Simulation summary

Task: estimate the r2SCAN result for monoclinic CuCs2H4F10 (No. 14).
Answer: cesium 5p occupation number per atom 6.0, centroid of the occupied Cs 5p PDOS (E_VBM = 0) -3.99 eV, copper 3d occupation number per atom 8.6, centroid of the occupied Cu 3d PDOS (E_VBM = 0) -4.19 eV, hydrogen 1s occupation number per atom 0.3 and centroid of the occupied H 1s PDOS (E_VBM = 0) -5.48 eV

In experiments on PtBaP (P213), the Debye temperature is 227 K (cubic LaIrSi-type, ceramic, calorimetric, heat capacity).
Task: estimate the r2SCAN result for cubic PtBaP (No. 198) (remark: metallic, and in good metals electrons carry most of the heat).
Answer: Wiedemann–Franz estimate of κ_e at room temperature 5.4 W/mK, ratio of bulk modulus to shear modulus 2.64, longitudinal acoustic velocity 3.94 km/s, speed of sound (transverse waves) 1.98 km/s, Debye velocity 2.22 km/s, Debye temp. 230 K and κ_min 0.53 W/mK

Q: What does HSE06 give for Cs2RbH3 (I4/mmm)?
A: The computed band gap is 3.4 eV.

Q: What does r2SCAN give for cubic GaIrGe (No. 216)?
A: The C_abs/V of a small sphere in water (400–700 nm) is 21 μm²/μm³ and the C_abs/V of a small sphere in water (700–1350 nm) is 3.3 μm²/μm³.

Task: estimate the r2SCAN shifted to the HSE06 gap result for orthorhombic InZnYS3 (No. 63).
Answer: a-axis refractive index at 589 nm 2.74, refractive index for 589 nm light polarised parallel to the b-axis 2.74 and refractive index for 589 nm light polarised parallel to the c-axis 2.68

Task: estimate the r2SCAN result for tetragonal Zn5TiHf4 (No. 123).
Answer: electric field gradient V_zz at Ti -0.70 ×10²¹ V/m², Ti-site field-gradient asymmetry parameter 0.63, Ti NQCC (absolute value) 4.21 MHz and highest Ti NQR frequency 0.864 MHz

Task: estimate the r2SCAN+rVV10 shifted to the HSE06 gap result for K2HgZn2Se4 (C2/m).
Answer: refractive index extrapolated to infinite wavelength 2.42, optical permittivity ε_opt 5.86, refractive index at 589 nm 2.64, Δn (long-wavelength limit) 0.183, optical anisotropy Δn (589 nm) 0.248 and photon energy hν at the 1 per micron onset of direct absorption 2.41 eV

Q: What does r2SCAN+rVV10 give for orthorhombic Ra4Te3Se (No. 65)?
A: The convex hull distance ΔE_hull is 14 meV/atom, the cohesive energy E_c is 4.16 eV/atom, the density is 6.30 g/cm³ and the formation energy per atom including spin-orbit coupling is -2.041 eV/atom.

Q: What does r2SCAN+rVV10 give for tetragonal AgTl2LiSe4 (No. 82)?
A: The conduction-band effective mass parallel to the ab plane is 0.084 m₀ and the electron effective mass along the c axis is 0.099 m₀.

Q: What does r2SCAN give for hexagonal GaPdLa (No. 189) (remark: metallic, and in good metals electrons carry most of the heat)?
A: The ratio of bulk modulus to shear modulus is 2.71, the longitudinal acoustic velocity is 3.94 km/s, the speed of sound (transverse waves) is 1.96 km/s, the Debye velocity is 2.20 km/s, the Debye temp. is 235 K and the κ_min is 0.56 W/mK.

Task: estimate the r2SCAN+U result for Mg2VWO6 (P21/c).
Answer: conduction-band effective mass 3.50 m₀

Q: What does r2SCAN give for tetragonal Ni5GeB (No. 123)?
A: The nickel 3d occupation number per atom is 8.8, the mean energy of the filled nickel 3d states measured from the Fermi level is -1.95 eV, the germanium 4s occupation number per atom is 1.5, the mean energy of the filled germanium 4s states measured from the Fermi level is -9.93 eV, the germanium 4p occupation number per atom is 3.1 and the mean energy of the filled germanium 4p states measured from the Fermi level is -4.82 eV.

Q: What does r2SCAN give for tetragonal Ir5TaSc2B2 (No. 127)?
A: The volume is 14 Å^3/atom.

Q: What does r2SCAN+rVV10 shifted to the HSE06 gap give for monoclinic PaTlNa2Te4 (No. 10)?
A: The refractive index at 589 nm for light polarized almost perpendicular to the bc plane is 3.01, the refractive index for 589 nm light polarised parallel to the b-axis is 3.53 and the n(589 nm) at 9° from c is 3.78.

Q: What does r2SCAN+U give for rhombohedral RhCo2NiO6 (No. 146)?
A: The oxygen 2p occupation number per atom is 5.0 and the mean energy of the filled oxygen 2p states measured from the Fermi level is -4.02 eV.

Task: estimate the r2SCAN result for tetragonal SnPd4La2P3 (No. 115).
Answer: reflectance (λ = 450 nm) 42 %, reflectance (λ = 550 nm) 48 %, reflectance (λ = 633 nm) 47 % and reflectance (λ = 650 nm) 47 %

Task: estimate the r2SCAN result for monoclinic SnAg2 (No. 12).
Answer: C_abs/V of a small sphere in water (400–700 nm) 14 μm²/μm³ and C_abs/V of a small sphere in water (700–1350 nm) 2.4 μm²/μm³

Q: What does r2SCAN give for orthorhombic Ga2ZnY (No. 63)?
A: The worst-axis ρ_0λ is 18.9 ×10⁻¹⁶ Ω m².

Q: What does r2SCAN give for Y3ScRh (C2/m)?
A: The formation energy per atom is -0.4 eV/atom.

Task: estimate the r2SCAN result for tetragonal Au6MnGe (No. 139).
Answer: computed E_g^SOC 0.00 eV

Q: What does r2SCAN give for orthorhombic FeY3 (No. 63)?
A: The mean Bader charge on yttrium atoms is 0.82 e and the mean Bader charge on iron atoms is -2.45 e.

Q: What does r2SCAN with spin–orbit coupling give for orthorhombic Ga5As3Se3 (No. 25)?
A: The SOC-induced valence-band spin splitting is 0.00 meV, the spin-splitting parameter α of the valence band is 0.05 eV Å and the conduction band spin-splitting energy is 0.00 meV.

Task: estimate the r2SCAN+rVV10 result for orthorhombic ZrAg3Cl8 (No. 21).
Answer: spontaneous magnetization 0.014 T and degree of spin polarisation at the Fermi energy -56 %

Task: estimate the r2SCAN result for hexagonal LuH3 (remark: metallic, and in good metals electrons carry most of the heat).
Answer: ratio of bulk modulus to shear modulus 1.37, longitudinal acoustic velocity 4.53 km/s, speed of sound (transverse waves) 2.75 km/s, Debye velocity 3.04 km/s, Debye temp. 442 K and κ_min 1.3 W/mK

Task: estimate the HSE06 result for rhombohedral Ca6N2Se3 (No. 167).
Answer: computed band gap 2.7 eV

Task: estimate the HSE06 result for Fe2SbBr8 (C2/m).
Answer: largest unsigned sphere-projected magnetic moment among iron sites 3.63 μB and largest unsigned sphere-projected magnetic moment among bromine sites 0.12 μB

Task: estimate the r2SCAN+rVV10 result for Sn-119 Mossbauer data on monoclinic Sn2MgPbBr8 (No. 10).
Answer: Sn Mössbauer isomer shift with respect to CaSnO3 or SnO2 4.25 mm/s, Mössbauer quadrupole splitting of tin -0.15 mm/s, electric field gradient V_zz at Sn 1.62 ×10²¹ V/m² and Sn-site field-gradient asymmetry parameter 0.89

Task: estimate the r2SCAN result for Ni3RhGe2 (Pmc21).
Answer: absorptive part of the interband relative permittivity at 0.5 eV 50, absorptive part of the interband relative permittivity at 0.75 eV 43, absorptive part of the interband relative permittivity at 1 eV 39, absorptive part of the interband relative permittivity at 1.25 eV 37, absorptive part of the interband relative permittivity at 1.5 eV 29 and absorptive part of the interband relative permittivity at 2 eV 22

Task: estimate the r2SCAN shifted to the HSE06 gap result for monoclinic Al10PdBa3O20 (No. 12).
Answer: refractive index extrapolated to infinite wavelength 1.78, optical permittivity ε_opt 3.16, refractive index at 589 nm 1.81, Δn (long-wavelength limit) 0.054, optical anisotropy Δn (589 nm) 0.063 and Abbe number V_d 35

Q: What does r2SCAN give for rhombohedral V2TiC2 (No. 166)?
A: The titanium 3d occupation number per atom is 2.8, the vanadium 3d occupation number per atom is 3.8, the mean energy of the filled vanadium 3d states measured from the Fermi level is -2.45 eV, the carbon 2p occupation number per atom is 3.3 and the mean energy of the filled carbon 2p states measured from the Fermi level is -4.08 eV.

Task: estimate the r2SCAN+rVV10 result for monoclinic Sn3GeSe4 (No. 13).
Answer: mean Bader charge on tin atoms 0.92 e, mean Bader charge on germanium atoms 0.70 e and mean Bader charge on selenium atoms -0.86 e

Task: estimate the r2SCAN result for orthorhombic Ga6Ni6Y (No. 71).
Answer: Fermi-level density of states 0.56 per eV per atom